At the SevenNet-l3i5 (machine-learned potential) level, AlB2N2P (#44) shows a volume of 13.6 Å³/atom. According to GFN1-xTB (tight binding), TiSi5N8 (#166) has a lowest optical phonon at the zone centre (negative if imaginary) of -85.37 cm⁻¹. At the PET-OMat-S (machine-learned potential) level, Ti7Nb2 (P-6m2) shows a volume of 17.5 Å³/atom. At the DFT (PBEsol) level, dicopper sulfide (Cu2S) (#224) shows a volume of 19.3 Å³/atom. In experiments on Cu2S (P43212), the volume is 15.02 Å³/atom (diffraction). According to DFT (PBE), TaSbO5 (#65) has an energy of formation of -1.88 eV/atom. At the DFT-LDA level, NbOS (#65) (pressure: 9 GPa) shows a volume of 14.3 Å³/atom. According to SevenNet-l3i5 (machine-learned potential), Hf3SnO8 (Cmmm) has a volume of 11.0 Å³/atom. According to MACE-MPA-0 (machine-learned potential), magnesium hafnate (MgHfO3) (#140) has an energy of formation of -3.01 eV/atom. According to HSE06@PBE, elemental selenium (Se) (#152) has a calculated smallest direct gap of 1.037 eV. Measurements on Se (P3121) find a smallest direct gap of 1.95 eV (at an unstated temperature). At the DFT (r2SCAN) level, a two-dimensional structure of ordered GaTe0.5Se0.5 (ΔL/L_0 = +2% along the in-plane direction orthogonal to a shortest lattice vector, other dimensions clamped) shows an energy relative to the unstrained cell of 2.708 meV/atom and a uniaxial stress, positive in tension of 1.383 N/m. According to DFT (PBE), ordered Zr0.75Ti0.25S2 (#38) has a volume of 20.2 Å³/atom. According to DFT-LDA, InGaNAs (#156) has an energy of formation of 0.09 eV/atom. At the PBE+D3(BJ) level, NbWMo2S8 (Pmm2) shows a volume of 17.5 Å³/atom. According to DFT-LDA, CoFePt2Ni4 (#47) ((001) plane strained biaxially by +0.8%) has a density of states within about 0.2 eV of the Fermi level of 1.341 states/eV per atom, a spin polarisation near the Fermi level of -59.86 %, a largest spin moment on one atom of 2.709 μB, an energy relative to the unstrained cell of 1.242 meV/atom and a mean in-plane stress, positive in tension of 2.455 GPa. At the DFT (PBEsol) level, Ti6ZnSn (#187) ((11-20) plane strained biaxially by +1%) shows a lattice constant a of 5.749 Å, a lattice constant c of 4.717 Å, a density of 5.851 g/cm³, a mean distance to the nearest neighbour of 2.832 Å, a shortest distance from Ti to its first shell of neighbours of 2.826 Å and a longest distance from Ti to its first shell of neighbours of 2.906 Å. According to DFT-LDA, SrNbO2Se (#123) (pressure: 15 GPa) (remark: doubtful) has a density of states within about 0.2 eV of the Fermi level of 0.261 states/eV per atom. According to MACE-MPA-0 (machine-learned potential), MnFe2Pd3Ni6 (#6) (+1.5% axial strain along [001] at fixed cross-section) has an energy relative to the unstrained cell of 2.408 meV/atom and a uniaxial stress, positive in tension of 4.023 GPa. According to DFT-LDA, B2 MgSc (Pm-3m) (-1% uniaxial strain along [110]) has a volume of 21.5 Å³/atom. According to DFT-LDA, anatase hafnium(IV) oxide (#141) (remark: doubtful) has a hole mass (harmonic mean over directions) of 1.066 m_e. At the DFT (PBEsol) level, alpha-germanium(II) telluride ((11-20) plane strained biaxially by -1%) shows an energy relative to the unstrained cell of 1.818 meV/atom and a mean in-plane stress, positive in tension of -1.064 GPa. At the DFT (PBEsol) level, a two-dimensional structure of indium(II) telluride (InTe) (keeping the InSe lattice) shows an electron affinity of 3.71 eV. At the DFT (PBEsol) level, PtGe2Se3 (Immm) shows an energy of formation of -0.17 eV/atom. At the DFT (PBE) level, ordered Sn0.5Ge2.5Pb2 (#119) shows a volume of 32.8 Å³/atom. At the PET-OMat-S (machine-learned potential) level, AgCuAl3 (#156) shows a volume of 16.6 Å³/atom. According to DFT (PBEsol), c-sodium tetrathiophosphate has a volume of 20.7 Å³/atom. Experiment gives Na3PS4 (P-421c) a volume of 21.44 Å³/atom (300 K, diffraction). According to PET-OMAD-S (machine-learned potential), ordered In0.5Al0.5As (#156) has a volume of 25.5 Å³/atom. At the PBE+D3(BJ) level, S (Pmma) shows a bulk modulus of 39 GPa. Measurements on S (orthorhombic, Fddd) find a bulk modulus of 7.7 GPa. At the DFT (r2SCAN) level, Nb4AsP3 (Cc) (Cc order with 50% unlike pairs) (remark: doubtful: it includes the strain energy of another functional's geometry) shows an energy relative to the C2 order of -1.194 meV/atom. According to rev-vdW-DF2, ordered W0.75Mo0.25Te2 (#6) has a density of states within about 0.4 eV of the Fermi level of 0.308 states/eV per atom. At the DFT (PBE) level, antifluorite dipotassium telluride ((110) plane strained biaxially by -1%) shows an energy relative to the unstrained cell of 0.695 meV/atom and a mean in-plane stress, positive in tension of -0.242 GPa. According to rSCAN, MoPAs (#8) has a calculated band gap of 0.00 eV. At the DFT (PBEsol) level, Na4MnN2S (#123) (pressure: 4.5 GPa) shows a density of states within about 0.2 eV of the Fermi level of 0.214 states/eV per atom.